Compound	Symmetry	System	observed	Theory	Remark	Result
hafnium ditelluride	-	freestanding sheet	-	PBE	-	average distance from each atom to its closest neighbor 2.901 Å; out-of-plane distance between the outermost atoms 3.530 Å; a 3.988 Å; mean distance d_avg of the 3 nearest atoms from the Te site 2.901 Å
β-HGaO2	-	-	HGaO2 (orthorhombic, Pnma): refractive index 1.84 (single value)	r²SCAN	-	lowest zone-centre optic mode frequency (negative when imaginary) 158.0 cm⁻¹; average ε∞ 3.644; long-wavelength refractive index n∞ averaged over polarisation directions 1.909
Al3Sb2Bi	I-4m2	-	-	PET-OMat-S (machine-learned potential)	-	enthalpy of formation -0.06 eV per atom
ScLiSTe	Pmm2	-	-	PBE	doubtful	Hill-averaged shear modulus GH 29.48 GPa; VRH Young's modulus 73.86 GPa; ν_VRH 0.253; longitudinal acoustic velocity (polycrystalline average) 4.796 km s⁻¹; polycrystalline transverse sound velocity 2.759 km s⁻¹; Debye temperature (elastic) 322.3 K
CrMo4Zr3N8	P3m1	-	-	PBEsol	doubtful	cell volume per atom 10.4 Å3/atom
Hf2GeO3	P-6m2	-	-	SCAN	-	electronic DOS in a window of about ±0.2 eV centered on the Fermi energy 0.590 states/eV per atom
ZrHfCN	P4/mmm	-	-	PET-OMat-S (machine-learned potential)	-	single-crystal elastic constant C44 148.8 GPa; ν_VRH 0.216; longitudinal acoustic velocity (polycrystalline average) 6.793 km s⁻¹; polycrystalline transverse sound velocity 4.086 km s⁻¹; Debye temperature (elastic) 582.2 K
theta-aluminum oxide	-	uniaxially strained by +2% along [001]	-	PBEsol	-	hole eff. mass (directional harmonic avg.) 4.082 m₀; strain energy 3.041 meV per atom; uniaxial stress (tension positive) 5.292 GPa
monoclinic GaAlO3	C2/m	+1.6% uniaxial strain along [100]	GaAlO3 (alloy, R-3c): band gap 6.45 eV (film, XPS energy-loss onset)	GLLB-SC	-	theoretical lowest direct band-gap energy E_dir 6.182 eV
NbHf2TiSi8	Pmm2	-	-	PW91	-	enthalpy of formation -0.48 eV per atom
TiTaNb2Rh4	Amm2	-	-	revPBE	-	electronic DOS in a window of about ±0.2 eV centered on the Fermi energy 0.475 states/eV per atom
Al2InN3	I-4m2	constrained to the GaAl2N3 lattice	-	HSE06@PBE	-	theoretical lowest direct band-gap energy E_dir 3.542 eV
CrScNaO4	P2_1	-	-	PBE+U	-	largest single-site spin moment (m_max) 2.170 μ_B
iron diboride	Pnma	(010) in-plane biaxial strain of -1%	-	HSE06	-	theoretical E_gap 1.19 eV
ScPb2SbO6	P4/mmm	at 4 GPa	-	CHGNet 0.3.0 (machine-learned potential)	-	cell volume per atom 13.5 Å3/atom
ordered Cd0.125Hg0.25Zn0.625Se	Pm	constrained to the CdHg2Zn5S8 lattice	-	PBE	-	hole eff. mass (directional harmonic avg.) 0.266 m₀